DFT (r2SCAN) run on tetragonal Hf2NbSb [P4/mmm, #123], Zr-on-Nb substitution (ZrNb), 1 in 8 finished: a-axis lattice constant = 3.646 angstrom, unit cell dimension c = 6.258 angstrom, mean distance between the dopant and its 10 nearest neighbours = 3.062 angstrom, relative change in mean atomic volume = 0.782 %
vdW-DF-cx run on tetragonal Hf4Mn(110) [I4/m, #87], 10.9 Å film finished: DOS near E_F (about ±0.2 eV) = 1.200 states/eV per atom
HSEsol run on YI3, La-on-Y substitution (LaY) in a sheet, 1 in 8 finished: electron affinity = 3.24 eV
vdW-DF2 run on Ag8In [I4/mmm] finished: DOS near E_F (about ±0.2 eV) = 0.265 states/eV per atom
v2-sregTM run on Hf2RhAu3 [P4mm], neutral Rh-on-Au antisite (next to 5 Au and 5 Hf), 24-atom cell finished: DOS near E_F (about ±0.4 eV) = 0.388 states/eV per atom
r2SCAN+rVV10 run on rhombohedral MgMnIn4Se8 [R3m, #160] (remark: not the ground state) finished: DOS near E_F (about ±0.4 eV) = 0.100 states/eV per atom, spin polarization around the Fermi energy = 92.80 %, maximum local spin moment = 4.500 μ_B
DFT-LDA run on rhombohedral Sn2Ge4Te7 [R-3m, #166], Si-on-Ge substitution (SiGe) (site 2 of 2), 1 in 16 (remark: doubtful: it includes the strain energy of another functional's geometry) finished: substitutional energy = 0.42 eV
DFT (r2SCAN) run on Zr3RhNi2Ga3 [P-62m], (10-10) surface, 12.0 Å film finished: γ_surf = 2.28 J/m2
DFT (PBEsol) run on tetragonal Y3Au2Al [P4/mmm, #123], neutral Al vacancy (VAl), 24-atom cell, from the pure elements finished: formation enthalpy = 1.48 eV
DFT (r2SCAN) run on tetragonal Zr2Co2Al(100) [P4/mbm, #127], 6.9 Å film finished: γ_surf = 2.16 J/m2
DFT (r2SCAN) run on orthorhombic BaIrAs2 [Cmcm, #63] finished: DOS near E_F (about ±0.2 eV) = 0.367 states/eV per atom
DFT (r2SCAN) run on tetragonal Ni5GaSe8 [I-4m2, #119] finished: a-axis lattice constant = 7.146 angstrom, unit cell dimension c = 10.11 angstrom
hybrid DFT (HSE06) run on orthorhombic Ru3NiAl6(010) [Amm2, #38], 8.6 Å film finished: DOS near E_F (about ±0.2 eV) = 0.310 states/eV per atom
PET-OMAD-S (machine-learned potential) run on monoclinic YAu8Al2(110) [C2/m, #12], 8.1 Å film finished: γ_surf = 1.06 J/m2
DFT (PBEsol) run on monoclinic CaP2 [P21/m, #11] (remark: doubtful: the cells may differ in a second way, such as a distortion that only some of them made, so their differences needn't come from the stated change) finished: G_H = 26.27 GPa, VRH-averaged elastic modulus E = 68.12 GPa
PET-OMat-S (machine-learned potential) run on rhombohedral SnGe3(10-10) [R-3, #148], 9.0 Å film finished: γ_surf = 0.46 J/m2
r2SCAN+D3(BJ) run on monoclinic Sb3AsSe6 [P21/m, #11], two-dimensional structure, 2 layers finished: average electron effective mass = 0.22 m_e
SevenNet-l3i5 (machine-learned potential) run on tetragonal V4MoMn5(110) [P4/mmm, #123], 6.0 Å film finished: γ_surf = 2.99 J/m2
DD-r2SCANH run on 24R-SiC finished: calculated largest spacing between adjacent energy levels near the Fermi level = 2.976 eV, calculated energy separation between the highest filled and lowest empty states = 2.976 eV; vs experiment: band gap = 2.73 eV (24-layer polytype, optical)
hybrid DFT (HSE06) run on Ta4Nb4CN3 [P3m1], neutral C interstitial, 48-atom cell, from the pure elements (remark: doubtful: it includes the strain energy of another functional's geometry) finished: formation enthalpy = -0.69 eV
r2SCAN-L run on Hf2ZnC [R-3m] finished: calculated band gap = 0.00 eV
DFT (r2SCAN) run on triclinic V5O12 [P1, #1], Ti-on-vanadium substitution (Ti_V) (site 5 of 5), 10% Ti finished: cell spin magnetic moment = 1 μ_B, maximum local spin moment = 0.619 μ_B
DFT (r2SCAN) run on trigonal BaGaSnH [P3m1, #156], Bi-on-Sn substitution (BiSn), 1 in 9 (remark: doubtful) finished: substitutional energy = 0.20 eV
MACE-MPA-0 (machine-learned potential) run on tetragonal Mg2CuAl [P4mm, #99] finished: cell volume per atom = 17.6 Å³ per atom
DFT (PBEsol) run on tetragonal CrNi7 [P4/mmm, #123] finished: a-axis lattice constant = 4.912 angstrom, unit cell dimension c = 3.448 angstrom
DFT (PBEsol) run on B2 NpTe, P-on-Te substitution (PTe), 1 in 16 finished: a-axis lattice constant = 3.674 angstrom, mean distance between the dopant and its 8 nearest neighbours = 3.023 angstrom, relative change in mean atomic volume = -1.662 %
PET-MAD-S 1.6 (machine-learned potential) run on orthorhombic Y3GaN [Cmcm, #63], neutral N vacancy (VN), 30-atom cell, from the pure elements finished: formation enthalpy = 4.08 eV
HSE06+D3 run on HfPt2S2Se4 [C2/m], sheet, 1 layer finished: calculated direct gap E_g,dir = 2.050 eV
PBEsol+SOC run on kutnohorite CaMnC2O6, Fe-on-Mn substitution (FeMn), 1 in 4 finished: cell spin magnetic moment = 19 μ_B, maximum local spin moment = 4.487 μ_B, maximum absolute local orbital moment = 0.620 μ_B
DFT (PBEsol) run on CrRh2 [I41/amd], (001) surface, 22.6 Å film finished: mean nearest-neighbor separation = 2.607 angstrom, geometric slab thickness excluding atomic radii = 20.68 angstrom, shortest interatomic distance = 2.585 angstrom
DFT (r2SCAN) run on orthorhombic Sc3SeS2(100) [Immm, #71], 7.4 Å film finished: γ_surf = 1.04 J/m2
DFT-LDA run on wurtzite-stannite Cu2ZnGeS4 [Pmn21, #31], Pb-on-Cu substitution (PbCu), 1 in 8 finished: calculated largest spacing between adjacent energy levels near the Fermi level = 0.308 eV, calculated energy separation between the highest filled and lowest empty states = 0.000 eV; vs experiment: undoped Cu2ZnGeS4 (orthorhombic, Pmn21): band gap = 2.2 eV